LaMn2Ge2 (space group I4/mmm)
functional: r2SCAN+rVV10
density: 6.71 g/cm^3
formation energy ΔE_cp relative to the most competing phases: -131 meV/atom
cohesive energy: 4.52 eV per atom
electronic density of states at the Fermi level N(E_F): 0.38 per eV per atom

Fr2CoO3 (space group C2/m)
functional: r2SCAN+U
net spin moment: 0.00 μB per atom

Mn₃Rh₃GaSi₂ (space group No. 189)
functional: DFT (PBE)
maximum atomic magnetic moment μ_max: 3.50 μB
μ_0M_s: 1.02 T
abs(P(E_F)): 4 %
energy gain of the FM state over the most stable alternative spin configuration: 0.0 meV per magnetic atom

Cs2SiSe3 (space group C2/m)
functional: DFT (PBE)
net spin moment: 0.00 μB per atom

K₃Au₃BiSb (space group No. 160)
functional: DFT (r2SCAN)
net spin moment: 0.00 μB per atom

NaSnSb (space group No. 166)
functional: DFT (r2SCAN)
net spin moment: 0.00 μB per atom

Sc₂Fe₃Co (space group No. 166)
functional: DFT (PBE)
density: 6.18 g/cm^3
formation energy ΔE_cp relative to the most competing phases: -3 meV/atom
cohesive energy: 4.97 eV per atom
electronic density of states at the Fermi level N(E_F): 0.68 per eV per atom

KNaO (space group No. 129)
functional: DFT (r2SCAN)
ΔE_f: -1.26 eV per atom

LiLuZnP₂ (space group No. 156)
functional: DFT (r2SCAN)
bulk modulus B_0: 81 GPa

LaAl₃C₃ (space group No. 194)
functional: r2SCAN+D3
ΔE_f: -0.28 eV per atom

ordered Hf₁.₅Ti₀.₅NiSi₂ (space group No. 8)
functional: DFT (r2SCAN)
bulk modulus B_0: 174 GPa

BaAu₂ThO₄ (space group No. 12)
functional: hybrid DFT (HSE06)
V/N: 20.6 Å³ per atom

Cs2LiBi (space group Cmcm)
functional: r2SCAN+rVV10
density: 4.49 g/cm^3
formation energy ΔE_cp relative to the most competing phases: 2 meV/atom
cohesive energy: 2.01 eV per atom

YMnCu (space group No. 12)
functional: DFT (r2SCAN)
V/N: 19.5 Å³ per atom

Na₂BeSiO₄ (space group No. 132)
functional: a learned potential, on a structure that the potential relaxed and DFT didn't
MLIP-relaxed volume (no DFT relaxation): 9.34 Å³ per atom
MLFF formation energy E_form of the MLFF-optimised structure without DFT re-optimisation: -2.644 eV per atom
machine-learned force field energy above the hull of competing phases (MLFF-optimised geometry, not optimised by DFT): 166 meV/atom
experimental value: Na2BeSiO4 (Pca21): volume 10.51 Å³/atom (diffraction)

Ba₂CoO₃ (space group No. 129)
functional: r2SCAN+U
ΔE_f: -2.31 eV per atom

U2RuC2 (space group I4/mmm)
functional: DFT (r2SCAN)
V/N: 14.9 Å³ per atom

CuP2 (space group P21/c)
functional: hybrid DFT (HSE06)
calculated band gap E_g: 1.55 eV
experimental value: band gap 1.55 eV (optical absorption edge at room temperature)

Sc2Pt5In4 (space group P-3m1)
functional: DFT (r2SCAN)
ΔE_f: -0.87 eV per atom

CsPt2Hg2 (space group I4/mmm)
functional: r2SCAN+rVV10
shear modulus G: 23 GPa
E-modulus: 61 GPa

SrMnSi2O6 (space group C2)
functional: r2SCAN+U
calculated lowest direct bandgap: 3.94 eV

NaGeB3 (space group Cmcm)
functional: DD-RSH-CAM with spin-orbit coupling
calculated band gap E_g: 1.22 eV

ThMn₃CoB (space group No. 191)
functional: DFT (r2SCAN)
maximum atomic magnetic moment μ_max: 2.91 μB
μ_0M_s: 1.31 T
abs(P(E_F)): 32 %
energy gain of the FM state over the most stable alternative spin configuration: 51 meV per magnetic atom

UNiGa₃ (space group No. 107)
functional: DFT (r2SCAN)
ΔE_f: -0.43 eV per atom

anti-bixbyite Be₃P₂
functional: DFT (r2SCAN)
V/N: 13.2 Å³ per atom

Rb₂S₂ (space group No. 71)
functional: hybrid DFT (HSE06)
calculated lowest direct bandgap: 2.97 eV

PbF₄ (space group No. 22)
functional: DFT (PBE)
V/N: 25.4 Å³ per atom
experimental value: PbF4 (I4/mmm): volume 14.48 Å³/atom (diffraction)

cryolite-type Na₃ScF₆
functional: hybrid DFT (HSE06)
net spin moment: 0.00 μB per atom

CsFeO2 (space group Pnma)
functional: DFT (PBE)
maximum atomic magnetic moment μ_max: 3.17 μB
μ_0M_s: 0.00 T
experimental value: CsFeO2 (Pbca): ordered moment 3.9 μB (for Fe, neutron powder diffraction)

CeHSe (space group P63/mmc)
functional: DFT (PBE)
bulk modulus B_0: 63 GPa

ordered K₀.₅Li₁.₅S (space group No. 129)
functional: r2SCAN+rVV10
V/N: 18.1 Å³ per atom

NaPdAs (space group No. 139)
functional: DFT (r2SCAN)
ΔE_f: -0.53 eV per atom